Ti₃WSi₃Ge (space group Pm, monoclinic), neutral vacant silicon site (next to 4 Ge, 2 Si, 4 Ti and 2 W), pure-element reservoirs, 32-atom supercell
functional: r2SCAN
formation energy: 2.32 eV

SnGeS₃ (space group P2₁/c, monoclinic), 2D slab, number of layers: 1
functional: HSE06
computed band gap: 2.60 eV
measured: bulk SnGeS3 (P21/c): band gap = 2.23 eV

tetradymite-type Sb₂SeTe₂ (space group R-3m, rhombohedral), 2D slab, number of layers: 1
functional: PBE+D3(BJ)
electron affinity: 4.19 eV

AlGa₃As₄ (space group Cm, monoclinic), (010) facet, 8.1 Å thick layer
functional: PBEsol
ionization energy: 5.30 eV

hexagonal Gd2O3 (space group P-3m1), (0001) surface, 5.8 Å film
functional: PET-OMat-S (machine-learned potential)
surface energy: 0.70 J/m2

FeNi₃ (space group I4/mmm, tetragonal), (100) facet, 7.1 Å thick layer
functional: PBE
surface energy: 2.32 J/m2

SnSb2S2Te2 (space group R-3m)
functional: PBEsol
remark: doubtful: the average over energy may be far from the value at the Fermi level itself, and can even change the other way
density of states within about 0.4 eV of the Fermi level: 0.331 states/eV per atom

AlGa, (10-10) thin film, thickness ≈ 8 Å, indexed as {211} in the underlying cubic cell
functional: PBEsol
remark: doubtful
density of states within about 0.2 eV of the Fermi level: 0.416 states/eV per atom

Ge₂SSe (space group Pmc2₁, orthorhombic), 2D slab, 2L
functional: PBEsol
mean electron effective mass: 0.32 m_e

Al₃InN₄ (space group P3m1, trigonal), neutral vacant indium site (site 2 of 2), 48 atoms/cell
functional: PBEsol
mean outward shift of the defect site's first shell of neighbours: 0.048 Å
largest shift of a host atom: 0.212 Å

PtHfSe₃Te (space group P3m1, trigonal), yttrium atom occupying a hafnium lattice site, substituted fraction x = 1/4
functional: PET-OMat-S (machine-learned potential)
remark: doubtful: it includes the strain energy of another functional's geometry
substitution energy: -0.87 eV

CuRbTe (space group P4/nmm, tetragonal), (100) facet, 11.8 Å thick layer
functional: HSEsol
electron affinity: 2.10 eV

tantala (Ta₂O₅) (space group Pmmn, orthorhombic), (010) facet, 19.7 Å thick layer
functional: PBE
surface energy: 0.60 J/m2

CsSnF3 (space group Pm-3m)
functional: SevenNet-0 (machine-learned potential)
volume: 22.1 Å³/atom
measured: CsSnF3 (P21/c): volume = 22.72 Å³/atom (296 K, diffraction)

PbAg (space group Pm-3m, cubic)
functional: PBEsol
density of states within about 0.2 eV of the Fermi level: 0.372 states/eV per atom
mean Fermi velocity: 10.80 10⁵ m/s

Ge₂PBr, neutral vacant bromine site in a sheet, supercell of 32 atoms at an in-plane biaxial strain of +2%
functional: PW91
remark: doubtful
work function: 5.06 eV

Ga₃In₃As₄Sb₂ (space group P3m1, trigonal), selenium atom occupying an antimony lattice site (next to 4 Ga), substituted fraction x = 1/6
functional: PBEsol
lattice constant a: 4.265 Å
lattice constant c: 20.87 Å
mean distance from the doped site to its 4 nearest neighbours: 2.594 Å
change in volume per atom: -0.315 %

sodium telluride (Na₂Te) (space group Pnma, orthorhombic), selenium atom occupying a tellurium lattice site, substituted fraction x = 1/8
functional: PBE
substitution energy: -0.32 eV

NbTa₂N₃ (space group P-62c, hexagonal)
functional: PBEsol
remark: without LO-TO splitting
highest zone-center phonon frequency: 687 cm-1

VNb (space group Pm-3m, cubic)
functional: WC
computed band gap: 0.00 eV

diamond-cubic Ge (space group Fd-3m)
functional: PBE
remark: doubtful
shear modulus (Hill average): 42.69 GPa
Young's modulus (Hill average): 103.5 GPa
Poisson's ratio (Hill average): 0.212
longitudinal speed of sound in a polycrystal: 4.822 km/s
transverse speed of sound in a polycrystal: 2.913 km/s
elastic Debye temperature: 332.5 K
measured: shear modulus = 54.5 GPa (isotropic aggregate from single-crystal elastic data), Young's modulus = 128 GPa, Poisson's ratio = 0.28, longitudinal speed of sound = 5.5 km/s (single crystal), transverse speed of sound = 3.26 km/s, Debye temperature = 370 K (diamond, 0 K)

WSSe, bismuth atom occupying a selenium lattice site in a sheet, 8.33% Bi substitution
functional: r2SCAN
height between the outermost atoms: 3.722 Å
mean distance from the doped site to its 3 nearest neighbours: 2.871 Å
change in area per atom: 0.127 %

tin nitride (Sn₃N₄) (space group P31c, trigonal)
functional: PBEsol
lattice constant a: 9.104 Å
lattice constant c: 6.588 Å

1T-tin disulfide, 2D slab, number of layers: 1
functional: PBEsol+D3(BJ)
ionization energy: 6.69 eV
measured: SnS2 (P-3m1): ionisation energy = 6.54 eV

InGaSeTe, neutral Te vacancy in a sheet, 36-atom cell, from the pure elements
functional: PET-OMat-S (machine-learned potential)
formation energy: 1.08 eV

AlB2-type YB2 (space group P6/mmm), (11-20) surface, 8.2 Å film
functional: PBEsol
density of states within about 0.2 eV of the Fermi level: 0.364 states/eV per atom

BiSbSeTe₂ (space group R3m, rhombohedral), 2D slab, number of layers: 1
functional: r²SCAN+rVV10
remark: doubtful
ionization energy: 5.35 eV

ZrSeTe (space group P3m1, trigonal), 2D slab, number of layers: 1
functional: PBEsol
density of states within about 0.2 eV of the Fermi level: 0.272 states/eV per atom

Si₃H, 2D slab
functional: PBEsol
ionization energy: 4.78 eV

Cd₂SSe (space group P-4m2, tetragonal), neutral sulfur-on-selenium antisite defect, referenced to the elemental phases, 32 atoms per supercell, biaxial ε_∥ = +1.5% in (001)
functional: PBEsol
formation energy: -0.11 eV

Bi3SbTe6 (space group Pm)
functional: r²SCAN0
remark: doubtful: it includes the strain energy of another functional's geometry
energy of mixing from Bi2Te3 and Sb2Te3 in the R-3m structure: 1.680 meV/atom

SnGeSi4 (space group C2221)
functional: AM05
hole mass (harmonic mean over directions): 0.152 m_e
energy of mixing from GeSi2 and SnSi2 in the I-4m2 structure: 6.066 meV/atom